{"compound": "W5Mo2C7", "space_group": "Cm", "system": "+3.6% uniaxial strain along [001]", "method": "PET-OMAD-S (machine-learned potential)", "V/N [Å³/atom]": 10.5}
{"compound": "W2Co9Ni12B6", "space_group": "Fm-3m", "method": "DFT-PBE", "V/N [Å³/atom]": 9.8}
{"compound": "Fe2PtPd", "space_group": "I4/mmm", "method": "SevenNet-0 (machine-learned potential)", "V/N [Å³/atom]": 13.9}
{"compound": "HfCrSb2", "space_group": "P-3m1", "system": "-1% biaxial strain in the (0001) plane", "method": "DFT-PBEsol", "V/N [Å³/atom]": 21.5}
{"compound": "InScAl2N4", "space_group": "P3m1", "method": "DFT-PBE", "V/N [Å³/atom]": 12.9}
{"compound": "WAl5", "space_group": "P6322", "system": "-0.8% uniaxial strain along [0001]", "method": "DFT (LDA)", "V/N [Å³/atom]": 14.8}
{"compound": "GeSiO4", "space_group": "Cmmm", "system": "+1.2% uniaxial strain along [100]", "method": "DFT-r2SCAN", "V/N [Å³/atom]": 8.6}
{"compound": "Mg2Cd4S3Se3", "space_group": "P3m1", "system": "at 4 GPa", "method": "PET-MAD-S 1.6 (machine-learned potential)", "V/N [Å³/atom]": 24.5}
{"compound": "indium", "space_group": "R-3m", "method": "DFT-PBEsol", "V/N [Å³/atom]": 26.0, "experiment": "In (I4/mmm): volume 26.02 Å³/atom (diffraction)"}
{"compound": "PbSnI6", "space_group": "R3", "system": "-2.4% uniaxial strain along [11-20]", "method": "r2SCAN+D3(BJ)", "V/N [Å³/atom]": 41.9}
{"compound": "Cu2O", "space_group": "Pn-3m", "system": "+2.4% biaxial strain in the (111) plane", "method": "revPBE+D3", "V/N [Å³/atom]": 13.2, "experiment": "unstrained Cu2O (Pn-3m): volume 12.96 Å³/atom (diffraction)"}
{"compound": "Sn3Ge2C9", "space_group": "R3m", "method": "PET-OMat-S (machine-learned potential)", "V/N [Å³/atom]": 12.1}
{"compound": "Au", "space_group": "C2/m", "method": "DFT (LDA)", "remark": "doubtful", "V/N [Å³/atom]": 16.6, "experiment": "Au (Fm-3m): volume 16.96 Å³/atom (diffraction)"}
{"compound": "HfSi2O6", "space_group": "C222", "method": "WC", "V/N [Å³/atom]": 17.0}
{"compound": "AsSb", "space_group": "R3m", "method": "DFT-PBEsol", "V/N [Å³/atom]": 25.0, "experiment": "AsSb (R-3m): volume 25.35 Å³/atom (diffraction)"}
{"compound": "Si2CGe", "space_group": "P3m1", "method": "DFT-PBEsol", "V/N [Å³/atom]": 15.0}